## Ag₄In₇Sn in P4̄3m
MACE-MPA-0 (machine-learned potential) results
G_H: 12.35 GPa
Young's modulus (Voigt–Reuss–Hill average): 33.82 GPa
stiffness matrix element C11: 60.10 GPa
stiffness matrix element C12: 34.86 GPa
stiffness matrix element C44: 12.17 GPa

## lead zirconate titanate 50/50 in P4mm, [110] axis strained uniaxially by -1%
PET-MAD-S 1.6 (machine-learned potential) results
strain energy: 0.703 meV atom⁻¹
uniaxial stress σ (positive in tension): -1.659 GPa

## 3C-carborundum, [001] axis strained uniaxially by -1.2%
RPBE results
volume: 10.6 Å3/atom
observed: unstrained SiC (F-43m): volume = 10.35 Å³/atom (diffraction)

## Nb3Co3Ge2Si in P-62m, -3% biaxial strain in the (10-10) plane, other dimensions held
GGA-PBEsol results
mean nearest-neighbour distance: 2.385 Å
d_min(Co–first shell): 2.281 Å
first-shell Co bond distance (max.): 2.854 Å